Benchmark for C4H14N2O11S2U (C2/c)

### Volume
| source | value | notes |
|---|---|---|
| expt. | 9.39 Å³/atom | 150 K, diffraction |
| r²SCAN+rVV10 | 9.2 Å³/atom | calculated |